Simulation summary

a photovoltaic cell's simulation (drift-diffusion, with HSE06's gap and AMSET on r2SCAN's bands) predicts that stannite Cu2CdSiTe4 (space group I-42m) has a monochromatic cell efficiency η at 638 nm of 32.5 %, a PV cell fill factor under monochromatic laser light at 638 nm of 81 %, a zero-bias spectral responsivity (SR) at a laser wavelength of 638 nm of 499 mA/W and a PV cell open circuit voltage under laser light (λ = 638 nm) of 0.81 V. r2SCAN predicts that orthorhombic AgRb₂As (space group Cmcm) has a magnetization M of 0.0 μ_B/atom. r2SCAN predicts that orthorhombic AlTi₂B₂ (space group Cmmm) has a magnetization M of 0.0 μ_B/atom. derived from G0W0 from HSE06 predicts that Ca3BN3 (space group P4/mmm) has a ΔEg (G₀W₀ − HSE06) of 0.54 eV. derived from AFQMC on cohesion (with the RPA's size correction) predicts that tetragonal In₂AsP (space group P4̄m2) has a correlation contribution to E_coh of 1.58 eV atom⁻¹. r2SCAN gives monoclinic CuCo₂Fe₈(111̄) (space group C2/m) a surface formation energy of 2.7 J/m2. r2SCAN gives NbNiAl (space group Amm2) (remark: the magnetic order is undecided) a highest magnetic moment on any atom of 0.45 μB, a saturation magnetization of 0.18 T, a modulus of the electron spin polarization P(EF) of 0.00 % and a FM stabilisation energy against the most favourable competing order of 0.0 meV per magnetic atom. r2SCAN predicts that the (11-1) surface of Y5Mo2O12 (space group C2/m) has a surface formation energy of 1.3 J/m2. r2SCAN predicts that orthorhombic Mg₂BaS₃ (space group Cmcm) has a mass density of 2.99 g/cm³, a formation energy with respect to competing phases of 202 meV per atom and a cohesive energy (E_coh) of 4.11 eV atom⁻¹. r2SCAN gives monoclinic AlCdCuTe₃ (space group Cm) a G-modulus of 21 GPa and an E of 56 GPa. r2SCAN predicts that D0a Cu₃Ti(001) has a work function φ of 4.4 eV. r2SCAN+U predicts that monoclinic Na₃CuCO₇P (space group P2₁/m) has a calculated Eg of 2.4 eV. r2SCAN predicts that antifluorite Ag₂Te has an atomic volume of 25 Å3/atom. Experiment gives Ag2Te (P21/c) a volume of 22.56 Å³/atom (297 K, diffraction). r2SCAN gives orthorhombic Ti₃S (space group Cmcm) an atomic volume of 15 Å3/atom. the RPA on formation and cohesion (on r2SCAN's orbitals) predicts that orthorhombic CuSbS (space group Pnma) has a RPA cohesive energy of 3.12 eV atom⁻¹ and a RPA-calculated E_form of -0.207 eV atom⁻¹. G0W0 with spin-orbit coupling gives SrLa2Te4 (space group I-42d) a calculated Eg of 2.0 eV. r2SCAN gives the (110) surface of KBePO4 (space group Pna21) a surface formation energy of 0.6 J/m2. PBEsol+DMFT at 600 K with a fixed double counting, paramagnetic predicts that tetragonal CdRh₂Fe (space group P4/mmm) has a paramagnetic DMFT band gap of 0.0 eV, a largest DMFT instantaneous local moment m_inst along the spin quantisation axis of 3.09 μB and a largest long-lived local moment along one axis in paramagnetic DMFT of 2.93 μB. r2SCAN gives orthorhombic Ti₅GeSi₂ (space group Cmcm) a compression modulus of 145 GPa. AFQMC on cohesion (with the RPA's size correction) predicts that zincblende CdSe has an E_coh (AFQMC) of 2.60 eV atom⁻¹ and a proportion of the cohesion energy arising from correlation effects of 40 %. Experiment gives CdSe (P63mc) a cohesive energy of 484 kJ/mol, or 2.51 eV per atom (heats of formation). r2SCAN gives orthorhombic Ni₂CoTa(122) (space group Amm2) a surface formation energy of 2.8 J/m2. r2SCAN gives tetragonal Co₂Fe(102) (space group P4/mmm) a surface formation energy of 2.7 J/m2. the RPA on formation and cohesion (on r2SCAN's orbitals) gives cubic SnPd (space group Pm3̄m) a RPA cohesive energy of 3.85 eV atom⁻¹. r2SCAN gives covellite CuS(112̄0) a work function φ of 5.5 eV. r2SCAN gives tetragonal Ga₃Mn (space group P4₂/mnm) a mass density of 6.61 g/cm³, a formation energy with respect to competing phases of 66 meV per atom, a cohesive energy (E_coh) of 3.03 eV atom⁻¹ and a density of states at the Fermi level of 0.14 per eV per atom. r2SCANh gives tetragonal TiZr₃Pb₄O₁₂ (space group I4mm) a mass density of 7.90 g/cm³ and a formation energy with respect to competing phases of 45 meV per atom. r2SCAN gives Rb2Ba2O3 (space group R-3m) a G-modulus of 10 GPa and an E of 25 GPa. r2SCAN gives tetragonal WHfN₂(210) (space group P4/mmm) (remark: perhaps lowered by a distortion) a surface formation energy of 1.1 J/m2. r2SCAN predicts that cubic SnRhNiMn (space group F4̄3m) has a mass density of 9.49 g/cm³, a formation energy with respect to competing phases of 54 meV per atom, a cohesive energy (E_coh) of 4.49 eV atom⁻¹ and a density of states at the Fermi level of 0.84 per eV per atom. r2SCAN+rVV10 predicts that tetragonal SnPt₅Si (space group P4/mmm) has an E_f of -0.6 eV atom⁻¹. r2SCAN+rVV10 predicts that orthorhombic BaSeF (space group Cmce) has an atomic volume of 25 Å3/atom. r2SCAN gives trigonal Ga₂K₂Sb₂O₇ (space group P3̄m1) a mass density of 4.04 g/cm³, a formation energy with respect to competing phases of -29 meV per atom and a cohesive energy (E_coh) of 4.34 eV atom⁻¹.